{"compound": "AlGaBAs3", "space_group": "P3m1", "system": "P = 2.5 GPa", "method": "r2SCAN+D3(BJ)", "volume [Å³/atom]": 19.1}
{"compound": "Zn3Hg3Se4Te2", "space_group": "Cm", "method": "PET-OMat-S+D3(BJ) (machine-learned potential)", "shear modulus (Hill average) [GPa]": 16.92, "Young's modulus (Hill average) [GPa]": 45.53, "Poisson's ratio (Hill average)": 0.346, "longitudinal speed of sound in a polycrystal [km/s]": 3.248, "transverse speed of sound in a polycrystal [km/s]": 1.577, "elastic Debye temperature [K]": 174.0}
{"compound": "InAgSeTe", "space_group": "R3m", "method": "r²SCAN", "density [g/cm³]": 5.733, "mean distance to the nearest neighbour [Å]": 2.632, "lattice constant a [Å]": 4.468, "lattice constant c [Å]": 21.58, "mean distance from the Ag site to its 3 nearest neighbours [Å]": 2.613}
{"compound": "BaCdIn3", "space_group": "I-4m2", "system": "-1% uniaxial strain along [100]", "method": "r²SCAN", "lattice constant c [Å]": 12.41, "density [g/cm³]": 6.740, "mean distance to the nearest neighbour [Å]": 3.064, "shortest distance from Ba to its first shell of neighbours [Å]": 3.719, "longest distance from Ba to its first shell of neighbours [Å]": 3.956, "mean transverse strain [%]": 0.230}
{"compound": "Pt4RuIrSc6", "space_group": "C2/m", "method": "BEEF-vdW", "computed band gap [eV]": 0.00}
{"compound": "Al7As4Sb3", "space_group": "R3m", "method": "r²SCAN", "density [g/cm³]": 3.954, "mean distance to the nearest neighbour [Å]": 2.512, "lattice constant a [Å]": 4.166, "lattice constant c [Å]": 71.58, "mean distance from the As site to its 4 nearest neighbours [Å]": 2.507}
{"compound": "V2HfSSe5", "space_group": "P3m1", "method": "r²SCAN", "remark": "doubtful: it includes the strain energy of another functional's geometry", "formation energy [eV/atom]": -1.09}
{"compound": "YMg5", "space_group": "Cmmm", "system": "+3.6% shear deformation between [001] and [100]", "method": "GGA-PBEsol", "remark": "without LO-TO splitting", "highest zone-center phonon [cm-1]": 236}
{"compound": "Lu2Ba3O7", "space_group": "I4/mmm", "system": "+1% (110) biaxial strain", "method": "HSE", "computed band gap [eV]": 0.00}
{"compound": "PbHgCuAgTe4", "space_group": "I-4", "system": "with the lattice vectors of AgCuHgGeTe4", "method": "rev-vdW-DF2", "density of states within about 0.2 eV of the Fermi level [states/eV per atom]": 0.225}
{"compound": "AlInLi2Se2S2", "space_group": "C2", "method": "r²SCAN", "static dielectric constant": 7.5}
{"compound": "AgZr2Sc2", "space_group": "I4/mmm", "method": "GGA-PBEsol", "bulk modulus [GPa]": 85}
{"compound": "H3S2", "space_group": "P1", "system": "P = 1.5 GPa", "method": "r2SCAN+D3(BJ)", "volume [Å³/atom]": 13.2}
{"compound": "β-cristobalite SiO2", "space_group": "I-42d", "experiment": "SiO2 (P42/mnm): optical gap = 8.75 eV (single crystal, 290 K, optical absorption threshold)", "method": "DD-RSH-CAM", "computed smallest direct gap [eV]": 11.10}
{"compound": "HfScLaBaO6", "space_group": "R3", "method": "SevenNet-0 (machine-learned potential)", "elastic constant C44 [GPa]": 39.98, "highest zone-centre vibration of the computed cell [cm⁻¹]": 619.4, "Poisson's ratio (Hill average)": 0.329, "longitudinal speed of sound in a polycrystal [km/s]": 5.224, "transverse speed of sound in a polycrystal [km/s]": 2.639, "elastic Debye temperature [K]": 353.3}
{"compound": "TiNbZrN3", "space_group": "P-3m1", "method": "GGA-PBEsol", "remark": "doubtful", "resistivity from phonons at 300 K (in the basal plane) [μΩ cm]": 70.07, "resistivity from phonons at 300 K (along c) [μΩ cm]": 93.50, "electron-phonon coupling constant λ": 0.326, "electrons' mean free path at 300 K [nm]": 6.026}